| compound | space group | case | theory | remark | result | experiment |
|---|---|---|---|---|---|---|
| SnSeTe | P63mc | at 1.5 GPa | vdW-DF-C09 | - | density of states within about 0.2 eV of the Fermi level 0.614 states/eV per atom | - |
| Al2 Ga1 In1 P4 | Pm, monoclinic | shear strain of +6.75% between the [001] and [100] directions | PBE0@PBE | - | computed smallest direct gap 2.821 eV | - |
| InGaSe2Te | R3m | on the lattice of BiGaSe2Te | LDA | - | computed band gap 0.00 eV | - |
| Cd8 Se5 Te3 | P3m1, trigonal | - | PBEsol | doubtful: the gap is so narrow that the bands may be crossed or inverted | computed smallest direct gap 0.048 eV | - |
| LiBO2 | P21/c | -1.5% biaxial strain in the (001) plane | PBEsol | - | computed band gap 5.35 eV | unstrained LiBO2 (P21/c): optical gap 7.56 eV (vacuum-UV transmission cutoff) |
| Hf3ZrN4 | Pm-3m | - | SevenNet-l3i5 (machine-learned potential) | - | volume 11.8 Å³ per atom | - |
| La2AlAs3 | P-6m2 | on the lattice of Y2AlAs3 | PBEsol | - | density of states within about 0.2 eV of the Fermi level 0.602 states/eV per atom | - |
| As1 Be1 Na1 | P63/mmc, hexagonal | - | HSE06@PBE | - | computed band gap 2.01 eV | - |
| Ag3 O4 P1 | C2/c, monoclinic | +1% isotropic strain within the (010) plane | LDA | - | hole mass (harmonic mean over directions) 1.549 m_e | - |
| Ag5 Cu1 Ga1 Sn1 | Pmm2, orthorhombic | +1.5% [100] uniaxial strain | PBE | - | volume 17.8 Å³ per atom | - |
| Mg2 S1 Se1 | P3m1, trigonal | - | r²SCAN | - | mean electron effective mass 0.25 electron masses | - |
| Bi1 Cs1 Nb2 O7 | P4/mmm, tetragonal | - | r²SCAN | - | formation energy -2.47 eV per atom | - |
| AgCu2Sn | P-6m2 | - | PET-OMat-S (machine-learned potential) | - | volume 18.3 Å³ per atom | - |
| Ag2CuSn | Pmm2 | - | RPBE | - | density of states within about 0.2 eV of the Fermi level 0.282 states/eV per atom | - |
| Hf1 O2 | Pca21, orthorhombic | shear strain of +3% between the [100] and [010] directions | PBEsol | - | mean electron effective mass 1.80 electron masses | - |
| MgCd2ZnO4 | P3m1 | - | PBEsol | - | volume 13.9 Å³ per atom | - |
| MgFe4As10 | R3m | - | PBE | - | lattice constant a 7.395 Å; lattice constant c 19.40 Å | - |
| zinc-blende SiGe | F-43m | - | PBEsol | - | computed band gap 0.47 eV | Si0.5Ge0.5 (alloy, amorphous): optical gap 1.45 eV (film, hydrogenated a-Si,Ge:H, about 50 at.% Ge, glow discharge, Tauc plot) |
| C2 Sc3 Tl2 V3 | P-4m2, tetragonal | (110) plane strained biaxially by +1%, remaining dimensions unchanged | PET-OMat-S (machine-learned potential) | - | energy relative to the unstrained cell 2.701 meV/atom; mean in-plane stress, positive in tension 2.602 GPa | - |
| Mg2 O6 Si1 Sn1 | R3, rhombohedral | - | MACE-MPA-0+D3(BJ) (machine-learned potential) | - | volume 10.1 Å³ per atom | - |
| Ag1 Mg1 Zn2 | Fm-3m, cubic | - | LDA | - | density of states within about 0.2 eV of the Fermi level 0.245 states/eV per atom; mean Fermi velocity 12.65 10⁵ m/s | - |
| Nb2 O8 Ti1 V1 | Cm, monoclinic | - | PBEsol | - | formation energy -2.67 eV per atom | - |
| Ni4B3 | Pnma | -1% biaxial strain in the (001) plane | r²SCAN | - | density of states within about 0.4 eV of the Fermi level 0.322 states/eV per atom; energy relative to the unstrained cell 2.270 meV/atom; mean in-plane stress, positive in tension -4.472 GPa | - |
| rock-salt ZrC | Fm-3m | +0.8% biaxial strain in the (110) plane | r²SCAN | - | density 6.471 g/cm³; mean distance to the nearest neighbour 2.361 Å; shortest distance from C to its first shell of neighbours 2.361 Å; longest distance from C to its first shell of neighbours 2.375 Å; strain normal to the (110) plane -0.394 % | unstrained ZrC (cubic, Fm-3m): density 6.73 g/cm³ (293 K) |